Simulation summary

[DFT-PBEsol] La2CoZrO6 in P4/mmm: electronic density of states near the Fermi level (within about 0.2 eV) = 0.177 states/eV per atom
[DFT (LDA)] Fe3TlTe3 in P6_3/m, hexagonal: electronic density of states near the Fermi level (within about 0.4 eV) = 0.635 states/eV per atom, electron spin polarization in an energy window around EF = 37.59 %, largest single-site spin moment (m_max) = 2.187 μ_B
[DFT-PBE] SnPbSi6 in P-42m: bulk modulus B0 = 66 GPa
[PET-MAD-S 1.6 (machine-learned potential)] Sb7GaAs8 in Pm: bulk modulus B0 = 37 GPa
[MACE-MPA-0 (machine-learned potential)] LaTiSi in I4_1md, tetragonal: bulk modulus B0 = 72 GPa
[PET-OMAD-S+D3(BJ) (machine-learned potential)] wurtzite InSb, -1.5% biaxial strain in the (0001) plane, other dimensions held (remark: without LO-TO splitting): top zone-centre optical mode = 190 cm^-1; vs experiment: unstrained InSb (F-43m): highest zone-centre phonon = 179.5 cm⁻¹ (300 K, THz-TDS and far-FTIR reflectivity)
[PBE+D3(BJ)] ordered Sn1.5Ge0.5C in I-4m2, tetragonal, -2% uniaxial strain along [110]: V/N = 20 Å3/atom
[PBE+D3(BJ)] Hg6PAs in P-6m2, at 2 GPa: volume change = -3.506 %
[AM05] Fe3Ni3AlSb in Amm2, orthorhombic, +1.5% biaxial strain in the (001) plane, other dimensions held: magnetization M = 0.8 Bohr magnetons per atom
[DFT-PBE] NaNbO2S in P4/mmm, tetragonal (remark: doubtful): directionally averaged hole effective mass (harmonic mean) = 0.415 m_e
[DFT-PBEsol] Au3Ge in Fm-3m, cubic, at 15 GPa: V/N = 16 Å3/atom
[DFT (r2SCAN)] γ′-Ni3Al: electronic density of states near the Fermi level (within about 0.2 eV) = 0.576 states/eV per atom, average vF = 3.194 10⁵ m/s, electron spin polarization in an energy window around EF = -62.43 %, largest single-site spin moment (m_max) = 0.327 μ_B; vs experiment: ordered moment = 0.075 μB (cubic Cu3Au type (L1_2), for Ni, magnetisation)
[MACE-MPA-0+D3(BJ) (machine-learned potential)] Hf2SSe3 in P3m1, -1.5% biaxial strain in the (0001) plane, other dimensions held: lowest optical phonon frequency at Γ (imaginary shown as negative) = 25.17 cm^-1
[DFT-PBEsol] ordered In0.8Ga0.2As in R3m, rhombohedral, at 2 GPa: unit-cell parameter a = 4.203 Å, lattice constant c = 51.54 Å, density ρ = 5.709 g cm⁻³, average distance from each atom to its closest neighbor = 2.552 Å, smallest first-neighbour distance of gallium = 2.431 Å, distance from gallium to the furthest atom in its first coordination sphere = 2.526 Å
[PET-OMat-S (machine-learned potential)] γ-Nb4N3, -0.75% biaxial strain in the (110) plane: strain energy = 1.810 meV atom⁻¹, ⟨σ∥⟩ (tension positive) = -3.284 GPa
[DFT-PBE] ordered LiGa0.5Al0.5Te2 in I-4, tetragonal: density ρ = 4.194 g cm⁻³, average distance from each atom to its closest neighbor = 2.682 Å, unit-cell parameter a = 6.415 Å, lattice constant c = 11.95 Å, average nearest-neighbor distance at the 4-coordinate Li site = 2.779 Å
[DFT (r2SCAN)] ordered Mg0.5Cd0.25Zn0.25O in Cm, monoclinic: V/N = 13 Å3/atom
[DFT-PBE] Mn2BiCl in P-6m2, hexagonal (remark: doubtful: the gap is so narrow that the bands may be inverted): electron effective mass = 0.26 m_e
[DFT-PBE] TlBr in Pm-3m, cubic, on the lattice of TlCl: electron effective mass = 0.18 m_e; vs experiment: unstrained TlBr (cubic, Pm-3m): electron mass = 0.5 m_e (polaron)
[SevenNet-0 (machine-learned potential)] α-MnTe in P6_3/mmc, hexagonal, +1.6% biaxial strain in the (0001) plane (remark: doubtful: it relaxed to a cell whose proportions differ from the given one's by over 8%): V/N = 23 Å3/atom; vs experiment: unstrained MnTe (P63/mmc): volume = 25.08 Å³/atom (diffraction)
[MS2] ordered Mn3Sn0.5Ge0.5 in P4/mmm, tetragonal (remark: not the ground state): magnetization M = 1.7 Bohr magnetons per atom
[DFT (LDA)] cubic SrTiO3, +0.8% uniaxial strain along [110]: V/N = 12 Å3/atom; vs experiment: unstrained SrTiO3 (Pm-3m): volume = 11.91 Å³/atom (diffraction)
[WC] HfWFe2 in P4/mmm, tetragonal: magnetization M = 0.5 Bohr magnetons per atom
[DFT-PBEsol] KLaRuO4 in I4mm, tetragonal, +3% biaxial strain in the (001) plane: strain perpendicular to the (001) plane = -1.675 %
[Tersoff (force field)] Ge9Si5 in R3m, rhombohedral: Voigt–Reuss–Hill shear modulus = 56.85 GPa, Young's modulus (Voigt–Reuss–Hill average) = 138.9 GPa, C11 = 166.5 GPa, C12 = 45.74 GPa, C13 = 37.30 GPa, C33 = 174.3 GPa
[HSE06@PBE] LuOCl in P4/nmm, tetragonal: calculated VBM–CBM gap = 6.7 eV
[DFT-PBE] LaTiNO2 in Pmma, orthorhombic: V/N = 12 Å3/atom
[DFT-PBE] Mg8Ni4C in Fd-3m: calculated gap between occupied and unoccupied bands at the sampled k-points (may overestimate the band gap, reported as 0 below 0.1 eV) = 0.00 eV
[DFT (LDA)] cubic perovskite CsPbBr3, +3% uniaxial strain along [110]: directionally averaged hole effective mass (harmonic mean) = 0.154 m_e; vs experiment: unstrained CsPbBr3 (Pnma): hole mass = 0.26 m_e (angle-resolved photoelectron spectroscopy)
[rev-vdW-DF2] ordered Sn0.2Ge0.8S0.2Te0.8 in R3m, rhombohedral, -0.75% biaxial strain in the (11-20) plane (remark: doubtful): directionally averaged hole effective mass (harmonic mean) = 0.113 m_e
[DFT (LDA)] ordered PbS0.5Se0.5 in R-3m, rhombohedral, -1.5% uniaxial strain along [1-100], other dimensions held: strain energy = 2.117 meV atom⁻¹, uniaxial stress (+ tensile, − compressive) = -1.627 GPa
[DFT (LDA)] ScVSe2Te2 in P-6m2, +1% biaxial strain in the (0001) plane: electronic density of states near the Fermi level (within about 0.2 eV) = 0.582 states/eV per atom, electron spin polarization in an energy window around EF = -26.81 %, largest single-site spin moment (m_max) = 0.996 μ_B